First-principles data

According to r2SCAN, Nb$_3$Mn$_2$C (niobium manganese carbide) (space group P4$_1$32) has an E$_f$ of -0.20 eV per atom.
At the r2SCAN level, LiLuO$_2$ (lithium lutetium oxide) (space group I4$_1$/amd) shows an E$_f$ of -3.16 eV per atom.
According to r²SCAN+U, Cu$_2$O(SO$_4$) (space group Fddd) has an atomic volume of 11.1 Å^3/atom. As measured, Cu2O(SO4) (C2/m) has a volume of 11.94 Å³/atom (diffraction).
According to r²SCAN+U+rVV10, FeGeF$_7$ (space group P2/m) has a largest atomic magnetic moment of 4.08 Bohr magnetons, a magnetization of 0.00 T and an energy of the lowest non-ferromagnetic order relative to the ferromagnetic state of -85 meV per magnetic atom.
According to HSE06, BeSiN$_2$ (space group R32) has an E$_f$ of -1.17 eV per atom.
According to r²SCAN+U, FeAlO$_3$ (iron aluminum oxide) (space group P2/c) has a largest atomic magnetic moment of 3.88 Bohr magnetons, a magnetization of 0.00 T and an energy of the lowest non-ferromagnetic order relative to the ferromagnetic state of -224.7 meV per magnetic atom. When FeAlO3 (orthorhombic, Pna21) is measured, the saturation moment per atom is 0.08 μB (powder, approximate, spontaneous magnetization per Fe).
According to r2SCAN, Ca$_2$Fe$_3$O$_7$ (calcium iron oxide) (space group P2$_1$) has an incompressibility of 91 GPa.
According to PBEsol+DMFT at 600 K with a fixed double counting, MnGaSi (manganese gallium silicide) (space group P4/nmm) (double counting: fixed, bands: pbesol, kelvin: 600) has a magnetic-ion character at the poorer band edge in DMFT, set to 0 if gapless or if a wide band determines the gap of 0.00 % and a mean long-time local moment on manganese in dynamical mean-field theory of 0.11 Bohr magnetons.
According to r²SCAN+rVV10, Bi2MgO6 (space group P42/mnm) has an atomic volume of 12.6 Å^3/atom.
According to a learned potential, harmonic, on a structure that the potential relaxed and DFT didn't, TeO2 (space group R3) has a frequency of the softest zone-centre optic mode with a machine-learning interatomic potential (negative when imaginary) of -71 cm^-1, an ω$_{max}$(Γ) (MLIP, no LO-TO splitting) of 787 cm^-1, a phonon ω$_{min}$ over cell-doubling q (ML potential, < 0 if imaginary) of -74 cm^-1, a most negative phonon frequency (MLIP, 0 if no imaginary modes) of -74 cm^-1 and an upper limit of the phonon spectrum predicted by an ML potential of 810 cm^-1. Measurements on TeO2 (P41212) find a highest zone-centre phonon of 786 cm⁻¹ (at 85 K, by Raman scattering, on a single crystal).
According to derived from the RPA on the volume (on r²SCAN's orbitals), Re$_2$Ru$_3$Os$_2$Ir$_5$ intermetallic (space group Amm2) has a ρ$_{RPA}$ of 19.81 g/cm³.
At the r2SCAN level, Ba$_2$Sb$_2$Te$_5$ (space group Pbam) shows an atomic volume of 37.9 Å^3/atom.
At the r2SCAN level, U$_3$N$_5$ (uranium nitride) (space group P-1) shows an E$_f$ of -1.67 eV per atom.
At the r2SCAN level, Na$_6$WO$_6$ (sodium tungsten oxide) (space group R-3) shows an E$_f$ of -1.98 eV per atom.
According to r2SCAN, Nb$_3$Ge$_5$ (niobium germanide) (space group P-4n2) has an atomic volume of 17.7 Å^3/atom.
According to r2SCAN, LaMg3AlN4 (space group I41/a) (no spin) has an atomic volume of 12.9 Å^3/atom.
According to r2SCAN, KCu$_2$Ni$_2$S$_3$ (potassium copper nickel sulfide) (space group Pmm2) has an E$_f$ of -0.49 eV per atom.
At the r²SCAN+rVV10 level, Bi$_2$O$_2$(SO$_3$) (space group P-1) shows an E$_f$ of -1.42 eV per atom.
At the r2SCAN level, corundum-type In$_2$O$_3$ shows an incompressibility of 176 GPa. In the lab, it shows a bulk modulus of 176 GPa (powder, room-temperature X-ray diffraction in a diamond anvil cell).
According to r2SCAN, Ga7B3 (space group P-3m1) has an atomic volume of 14.8 Å^3/atom.
At the r²SCAN+rVV10 level, SnMoO$_5$ (tin molybdenum oxide) (space group P-1) shows a density of 5.98 g/cm³, an E$_{compound}$ − E$_{competing}$ phases of 50 meV atom⁻¹ and a cohesive energy of 5.37 eV per atom.
According to r2SCAN, Mg$_2$Ta$_9$Be$_{36}$C$_{28}$ (magnesium tantalum beryllium carbide) (space group P4/mmm) has an incompressibility of 224 GPa.
At the r2SCAN level, Rb$_2$TiIr$_3$O$_{12}$ (rubidium titanium iridium oxide) (space group R-3m) shows a rigidity modulus of 77 GPa and an E of 190 GPa.
According to r²SCAN+U, Cu4VO4 (space group P-1) has a largest atomic magnetic moment of 1.47 Bohr magnetons, a magnetization of 0.00 T and an energy of the lowest non-ferromagnetic order relative to the ferromagnetic state of -76 meV per magnetic atom.
At the r²SCAN+U level, TlFeCO$_4$ (space group P4/nmm) shows an E$_f$ of -1.16 eV per atom.
According to r²SCAN+rVV10, Sn$_2$MoO$_7$ (tin molybdenum oxide) (space group P2$_1$) has a calculated E$_g$^dir of 1.64 eV.
According to r²SCAN+rVV10, the (0001) face of Ra$_2$Ba$_4$Au$_3$Sb$_3$ (radium barium gold antimonide) (space group P-3m1) has a surface formation energy of 0.55 J m-2.
According to r²SCAN+rVV10, RhTiS$_3$ (rhodium titanium sulfide) (space group P1) (remark: the magnetic order is undecided) has a net magnetic moment μ of 0.01 μB per atom.
At the PBEsol level, Ni3Sn-type Ni$_3$In shows a density of 9.66 g/cm³, an E$_{compound}$ − E$_{competing}$ phases of 18 meV atom⁻¹ and a DOS at E$_F$ of 1.15 per eV per atom.
According to r²SCAN+rVV10, NaFeSe$_2$ (sodium iron selenide) (space group P1) has an atomic volume of 24.0 Å^3/atom.
According to r2SCAN, Zn$_4$Ge$_4$SbAs$_7$ (space group F-43m) has a net magnetic moment μ of 0.00 μB per atom.
At the r2SCAN level, the (017) face of Pr$_3$Ni$_4$As$_4$ (praseodymium nickel arsenide) (space group Immm) (ISPIN = 1) shows a work function of 3.81 eV.